{"compound": "RbBiGeS4", "space_group": "P21/c", "method": "r2SCAN+rVV10", "a-axis length [Å]": 6.570, "lattice parameter b [Å]": 6.784, "lattice constant c [Å]": 17.804, "interaxial angle β [°]": 108.32}
{"compound": "C15 NdIr2", "method": "r2SCAN0", "a-axis length [Å]": 7.602, "measured": "a = 7.605 Å (C15 Cu2Mg type)"}
{"compound": "La5Si3", "space_group": "I4/mcm", "method": "PBEsol", "a-axis length [Å]": 7.925, "lattice constant c [Å]": 13.550, "measured": "a = 7.95 Å"}
{"compound": "orthorhombic PtSi", "space_group": "Pnma", "method": "BEEF-vdW", "a-axis length [Å]": 5.693, "lattice parameter b [Å]": 3.616, "lattice constant c [Å]": 6.029, "measured": "a = 5.61, b = 3.6, c = 5.95 Å (powder, X-ray diffraction, on the paper's own axes)"}
{"compound": "Na2SO3", "space_group": "P-3", "method": "vdW-DF3-opt2", "a-axis length [Å]": 5.463, "lattice constant c [Å]": 6.057, "measured": "a = 5.451, c = 6.152 Å (hexagonal)"}
{"compound": "D023 HfAl3", "method": "r2SCAN", "a-axis length [Å]": 3.973, "lattice constant c [Å]": 17.054, "measured": "a = 3.99, c = 17.15 Å (X-ray diffraction)"}
{"compound": "HfPtSn", "space_group": "F-43m", "method": "OFR2", "a-axis length [Å]": 6.311, "measured": "a = 6.31 Å (diffraction)"}
{"compound": "Heusler Ni2TiIn", "method": "AM05", "a-axis length [Å]": 6.033, "measured": "a = 6.099 Å (Cu2MnAl type)"}
{"compound": "o-SiP", "method": "AM05", "remark": "it relaxed far from the starting structure", "a-axis length [Å]": 3.501, "lattice parameter b [Å]": 20.357, "lattice constant c [Å]": 22.941, "measured": "a = 3.526, b = 20.563, c = 13.666 Å (single crystal, 293 K, single-crystal X-ray diffraction, on the paper's own axes)"}
{"compound": "Ti2GaN MAX phase", "method": "HSE06+D3", "a-axis length [Å]": 2.935, "lattice constant c [Å]": 13.089, "measured": "a = 3 Å"}
{"compound": "CsGdCdSe3", "space_group": "Cmcm", "method": "B3LYP", "a-axis length [Å]": 4.400, "lattice parameter b [Å]": 16.596, "lattice constant c [Å]": 11.502, "measured": "a = 4.278, b = 15.832, c = 11.155 Å (153 K, diffraction, on the paper's own axes)"}
{"compound": "hcp Tl", "method": "revPBE+D3", "a-axis length [Å]": 3.496, "lattice constant c [Å]": 5.559, "measured": "a = 3.47, c = 5.52 Å (α, hcp)"}